DFT results

r2SCAN+rVV10 gives CuMgInTe3 in Cm, no. 8 a mean atomic volume of 31 A^3/atom.
r2SCAN+U predicts that Ca2ZnMn3Sn2O12 in P4_2/n, no. 86 has a mean atomic volume of 11 A^3/atom.
r2SCAN predicts that Pr5Sn3 in P6_3/mcm, no. 193 (without spin polarization) has a mean atomic volume of 33 A^3/atom.
r2SCAN predicts that Mg2Zn3Sn6 in Cmcm has a mean atomic volume of 24 A^3/atom.
r2SCAN+U+rVV10 gives Fe9O10 in P-1 a mean atomic volume of 10 A^3/atom.
r2SCAN+U predicts that Mn3Sn(PO4)4 in Pm has a mean atomic volume of 12 A^3/atom.
r2SCAN predicts that Zr3GeO8 in I-42m, no. 121 has a mean atomic volume of 11 A^3/atom. As measured, it has a volume of 10.91 Å³/atom (diffraction).
r2SCAN gives AgBC4N4 in P-43m, no. 215 a mean atomic volume of 19 A^3/atom.
r2SCAN gives Mg2SiO4 in P-3m1, no. 164 a mean atomic volume of 10 A^3/atom. In experiments on Mg2SiO4 (Pnma), the volume is 10.37 Å³/atom (diffraction).
r2SCAN+rVV10 gives Cs2Mg2Te3 in C2/m, no. 12 a mean atomic volume of 40 A^3/atom.
r2SCAN+D4 predicts that P4O3S6 in P2_1/m, no. 11 has a mean atomic volume of 21 A^3/atom.
r2SCAN+rVV10 predicts that Ag2CdSiS4 in Pc, no. 7 has a mean atomic volume of 22 A^3/atom.
r2SCAN+rVV10 gives V3AsTe3 in P6_3/m, no. 176 a mean atomic volume of 24 A^3/atom.
HSE06 gives ZnSnAsP in I2_12_12_1, no. 24 a mean atomic volume of 24 A^3/atom.
r2SCAN predicts that SrCaF4 in I41/amd has a mean atomic volume of 15 A^3/atom.
r2SCAN+rVV10 gives BaCa2As2 in P-3m1, no. 164 a mean atomic volume of 32 A^3/atom.
r2SCAN+U+rVV10 predicts that CuAs2O6 in C2/m has a mean atomic volume of 10 A^3/atom.
r2SCAN predicts that Ba2SiTe4 in P2_1/m, no. 11 has a mean atomic volume of 38 A^3/atom.
r2SCAN predicts that Mn5Ir in Cmmm, no. 65 has a mean atomic volume of 14 A^3/atom.
r2SCAN predicts that Zr6FeSb2 in P-62m has a mean atomic volume of 22 A^3/atom.
r2SCAN predicts that LiBa2Fe2N3 in C2/c has a mean atomic volume of 17 A^3/atom.
PBEsol predicts that ThNi5P2 in Immm, no. 71 has a mean atomic volume of 13 A^3/atom.
r2SCANh predicts that chalcopyrite MgSiP2 has a mean atomic volume of 21 A^3/atom. When MgSiP2 (I-42d) is measured, the volume is 20.65 Å³/atom (diffraction).
rev-vdW-DF2 gives bismuthinite (Bi2S3) a mean atomic volume of 27 A^3/atom. As measured, Bi2S3 (Pnma) has a volume of 25.11 Å³/atom (diffraction).
r2SCAN predicts that Sc4Te3Se in Cmmm has a mean atomic volume of 24 A^3/atom.
r2SCAN gives VFeCoGe in F-43m, no. 216 a mean atomic volume of 12 A^3/atom.
r2SCAN gives Ca3Zn2Ge3 in Cmcm a mean atomic volume of 21 A^3/atom.
r2SCAN predicts that Ca3(PO4)2 in R-3m, no. 166 has a mean atomic volume of 11 A^3/atom. In experiments on it, the volume is 11.42 Å³/atom (diffraction).
r2SCAN gives LaZrTa3O11 in C2221 a mean atomic volume of 13 A^3/atom.
r2SCAN+rVV10 predicts that YP5 in P21/m has a mean atomic volume of 20 A^3/atom.
r2SCAN+U predicts that CaMn3V4O12 in C2/m has a mean atomic volume of 10 A^3/atom.
r2SCAN+rVV10 predicts that LaAg2Bi2 in Cmcm, no. 63 has a mean atomic volume of 26 A^3/atom.